Calculated properties

| Formula | Space group | Case | Method | Remark | Result | expt. |
|---|---|---|---|---|---|---|
| K3PCl6 | Fm-3m | - | GLLB-SC | - | calculated band gap E_g 4.61 eV | - |
| ZrGeTe | P4/nmm | - | MACE-MPA-0 (machine-learned potential) | doubtful: it relaxed to a cell whose proportions differ from the given one's by over 8% | wavenumber of the lowest-lying optical phonon at the Brillouin zone centre (negative if imaginary) 87.59 1/cm | - |
| CdSnO2 | P4mm | - | PBE+D3(BJ) | doubtful | a-axis length 3.968 angstrom | - |
| GeSb2Se2Te2 | - | sheet | PBE | - | average nearest-neighbour interatomic distance 2.876 angstrom; thickness t measured between outermost atomic centres 10.95 angstrom; a-axis length 4.134 angstrom; Sb-site bond length averaged over the 6 nearest neighbours 3.037 angstrom | - |
| CdCuS2 | C2/m | in the CuZnS2 lattice | PBEsol | - | average nearest-neighbour interatomic distance 2.273 angstrom; Cd-site bond length averaged over the 6 nearest neighbours 2.594 angstrom | - |
| AlTaO4 | Cmc21 | +0.75% biaxial strain in the (001) plane | PBEsol | - | calculated band gap E_g 3.04 eV | - |
| GaLaBaO4 | I4mm | +1.5% axial strain in the [001] direction | r2SCAN | - | calculated band gap E_g 3.57 eV | - |
| SrZn2Sb2 | P-3m1 | +3% uniaxial strain along [11-20], other dimensions held | RPBE | - | calculated band gap E_g 0.00 eV | unstrained SrZn2Sb2 (P-3m1): band gap = 0.27 eV (polycrystal, thermal gap from the Seebeck maximum) |
| 1T-SnSSe | - | biaxially strained by +0.8% in the (0001) plane | PBE+D3(BJ) | - | E_strain 1.204 meV/atom; avg. in-plane stress (+ = tension) 0.989 GPa | - |
| orthorhombic tridymite (SiO2) | C2221 | +1.6% axial strain in the [100] direction | r2SCAN | - | E_strain 0.646 meV/atom; uniaxial stress (+ tensile, − compressive) 0.864 GPa | - |
| orthorhombic BaBr2 | - | - | PBEsol | - | V/N 32.7 Å³ per atom | volume = 33.90 Å³/atom (diffraction) |
| ordered Ta0.5Nb0.5SbO5 | Pm | +2.4% biaxial (001) strain at constant perpendicular cell length | PBEsol | doubtful: the gap is so narrow that the bands may be inverted | electron effective mass m* 0.36 mₑ | - |
| arsenolite (As2O3) | Fd-3m | - | r2SCAN+D3(BJ) | - | calculated band gap E_g 4.54 eV | band gap = 4.0 eV (senarmontite type) |
| ordered In0.5GaAl0.5S3 | Cm | - | PBEsol | - | heat of formation -0.70 eV per atom | - |
| CoFe5 | P-3m1 | - | r2SCAN | - | total magnetic moment per atom 2.53 μ_B/atom | - |
| rocksalt TaC | Fm-3m | biaxially strained by +2.25% in the (110) plane | PBE | - | average DOS within approximately ±0.2 eV of the Fermi level 0.320 states/eV per atom; mean Fermi velocity ⟨v_F⟩ 9.277 10⁵ m/s | - |
| Ca4Al2TaNbO12 | I4/mmm | - | LDA | doubtful: it includes the strain energy of another functional's geometry | heat of formation -3.53 eV per atom | - |
| KBiHf2Se6 | P4/mmm | - | MACE-MPA-0 (machine-learned potential) | - | V/N 28.1 Å³ per atom | - |
| Pd3PbS4 | Pmmm | - | PET-OMat-S (machine-learned potential) | - | bulk elastic modulus 66 GPa | - |
| HfPN3 | Amm2 | - | r2SCAN | - | bulk elastic modulus 185 GPa | - |
| BN | - | sheet, +1.5% biaxial strain in its plane | LDA | - | E_strain 13.64 meV/atom; mean in-plane 2D stress (positive = tensile) 5.181 N/m | - |
| ScAlO3 | P4/mbm | - | PBEsol | - | V/N 9.4 Å³ per atom | ScAlO3 (Pnma): volume = 9.30 Å³/atom (283 K, diffraction) |
| zincblende CdS | - | - | RPBE+D3 | - | harmonic average of the effective mass of holes over crystal directions 0.325 mₑ | CdS (P63mc): hole mass = 0.8 m_e (300 K) |
| Co3RuSi8 | C2/m | under an applied pressure of 4.5 GPa | PBE | - | average DOS within approximately ±0.4 eV of the Fermi level 0.415 states/eV per atom | - |
| Cd4S3Te | P3m1 | -1.2% biaxial strain in the (0001) plane | PBEsol | - | a-axis length 4.184 angstrom; lattice parameter c 14.04 angstrom; density 5.255 g/cc; average nearest-neighbour interatomic distance 2.550 angstrom; shortest bond length from Cd to its first coordination sphere 2.502 angstrom; longest Cd–X distance (X = first-shell neighbor) 2.801 angstrom | - |
| WNbTe4 | P-6m2 | biaxially strained by -1% in the (0001) plane | rev-vdW-DF2 | - | average DOS within approximately ±0.2 eV of the Fermi level 0.609 states/eV per atom; E_strain 2.538 meV/atom; avg. in-plane stress (+ = tension) -1.386 GPa | - |
| OsTaLi2S6 | R3 | - | PBEsol | - | density 5.584 g/cc; average nearest-neighbour interatomic distance 2.356 angstrom; a-axis length 6.127 angstrom; lattice parameter c 15.85 angstrom; S-site bond length averaged over the 3 nearest neighbours 2.382 angstrom | - |
| cubic SnTe | - | biaxially strained by -2% in the (001) plane | PBEsol | without LO-TO splitting | top zone-centre optical mode 62 1/cm | unstrained SnTe (rock salt, Fm-3m): zone-centre TO phonon = 3.2 meV (4 K) |
| SnPbO2 | - | atomically thin sheet, uniaxial Δa/a_0 = -1.5%, with a the shortest lattice vector | HSE06 | - | calculated minimum vertical band gap 3.427 eV | - |
| ordered Sn0.5Ge0.5 | P63mc | -2.4% axial strain in the [0001] direction | PBEsol | - | average DOS within approximately ±0.2 eV of the Fermi level 0.045 states/eV per atom | - |
| Sc2O3 | C2/m | under an applied pressure of 4 GPa | PET-MAD-S 1.6 (machine-learned potential) | - | relative enthalpy ΔH vs. the R-3c polymorph 57.06 meV/atom | - |
| Tl8CoDy2 | P4/mmm | - | PBE | - | V/N 25.7 Å³ per atom | - |